Computed values

Crystal & Symmetry & Case & Method & Remark & Result & experimental value \\
\hline
cadmium monoxide & - & thin (001)-oriented layer, about 7 Å thick, with Mn for the outermost Cd & revPBE & - & net magnetic moment μ 1.67 μB/atom & - \\
hexagonal lanthanum oxysulphide & - & (11-20) surface plane, 10.2 Å film & r2SCAN meta-GGA & doubtful: it includes the strain energy of another functional's geometry & surface formation energy 1.00 J/m2 & - \\
Ti2Pt3Se10 & P-3m1 & neutral Se vacancy (site 1 of 5), 45-atom cell, from the pure elements & DFT-LDA & doubtful: it includes the strain energy of another functional's geometry & E_form 2.34 eV & - \\
GeSi3C3Sn & P3m1 & neutral interstitial copper, 32-atom cell & DFT (PBEsol) & - & max. displacement of host atoms 0.945 Å & - \\
epsilon-FeSi-type nickel monosilicide & - & - & DFT (PBEsol) & - & volume per atom 11.1 Å³/atom & NiSi (Pnma): volume 12.15 Å³/atom (diffraction) \\
HfVO4 & P21 & (001) surface plane, 9.9 Å film & r2SCAN meta-GGA & - & CBM depth below vacuum 2.82 eV & - \\
GeSiO4 & Cmmm & (010) surface plane, 9.2 Å film & HSE06@PBE & - & calculated electronic band gap 4.05 eV & - \\
cubic cadmium(II) telluride & F-43m & (110) surface plane, 13.8 Å film & DFT (PBE) & - & ionization potential 5.19 eV & ionisation energy 5.8 eV ((110) face) \\
HfSn2S5Se & - & sheet & DFT (PBEsol) & - & a-axis lattice constant 3.649 Å; b 19.09 Å; nearest-neighbor distance averaged over all atoms 2.565 Å; vertical distance between the top and bottom atoms 3.119 Å; avg. distance from S to its 3 NNs 2.564 Å & - \\
NbAsP & C2/m & selenium-for-phosphorus substitution, 1 in 12 & DFT (PBEsol) & - & electronic density of states near the Fermi level (within about 0.4 eV) 0.186 states/eV per atom & - \\
Ga3AlP4 & Amm2 & - & DFT (PBE) & - & volume per atom 20.9 Å³/atom & - \\
ThCoPb & P-62m & - & DFT (PBEsol) & - & volume per atom 21.3 Å³/atom & - \\